r2SCAN+rVV10 predicts that HfSe4Ti [P2/m, #10] has an average volume per atom of 24 Å3/atom. DFT (PBE) gives As6Ru6Zr5 [Im-3m, #229] an average volume per atom of 17 Å3/atom. r2SCAN+rVV10 gives KLuS2 [R-3m, #166] an average volume per atom of 24 Å3/atom. In the lab, it shows a volume of 24.61 Å³/atom (301 K, diffraction). r2SCAN+U predicts that F6Fe5H3O4 [P1, #1] has an average volume per atom of 11 Å3/atom. DFT (r2SCAN) gives MnOsP [P-6, #174] an average volume per atom of 13 Å3/atom. DFT (r2SCAN) gives Li3VS4 [Pmn21] an average volume per atom of 21 Å3/atom. DFT (r2SCAN) predicts that BNbNi [P-62m, #189] has an average volume per atom of 11 Å3/atom. Experiment gives BNbNi (Cmcm) a volume of 11.41 Å³/atom (diffraction). r2SCAN+rVV10 gives Cl3CrK4Se2 [P6_3/mmc, #194] an average volume per atom of 26 Å3/atom. DFT (r2SCAN) predicts that AuKTl2 [P6_3/mmc, #194] (no spin) has an average volume per atom of 30 Å3/atom. DFT (r2SCAN) predicts that CaO3Te [P2_1, #4] has an average volume per atom of 17 Å3/atom. When it is measured, the volume is 17.48 Å³/atom (diffraction). r2SCAN+U predicts that Cl6NiRu [P312, #149] has an average volume per atom of 24 Å3/atom. r2SCAN+rVV10 gives STl2 [P-3m1, #164] an average volume per atom of 30 Å3/atom. When it is measured, the volume is 28.71 Å³/atom (diffraction). DFT (r2SCAN) predicts that Ge2LaNaZn2 [P-3m1, #164] has an average volume per atom of 21 Å3/atom. DFT (r2SCAN) predicts that Ni2O4V [Fd-3m, #227] has an average volume per atom of 10 Å3/atom. DFT (PBEsol) gives Fe2KSe2 [I4/mmm, #139] an average volume per atom of 19 Å3/atom. DFT (r2SCAN) predicts that AsMnPd [Pnma, #62] has an average volume per atom of 16 Å3/atom. DFT (r2SCAN) predicts that Al4BaGe2Mo [P4/mmm, #123] has an average volume per atom of 21 Å3/atom. DFT (PBE) predicts that Cs2Au2Hg [I4/mmm] has an average volume per atom of 52 Å3/atom. DFT (r2SCAN) predicts that BFeNi [P4/mbm, #127] has an average volume per atom of 9 Å3/atom. DFT (r2SCAN) gives CoGeMnRh [F-43m, #216] an average volume per atom of 13 Å3/atom. r2SCAN+rVV10 predicts that Bi4O5Se [C2/m, #12] has an average volume per atom of 18 Å3/atom. DFT (r2SCAN) gives Re3Ta2V [P6_3/mmc, #194] an average volume per atom of 16 Å3/atom. r2SCAN+rVV10 gives Li2PtI6 [P-31m] an average volume per atom of 33 Å3/atom. hybrid DFT (HSE06) predicts that AlKO2 [Ima2, #46] has an average volume per atom of 15 Å3/atom. Measurements on AlKO2 (Pbca) find a volume of 14.35 Å³/atom (diffraction).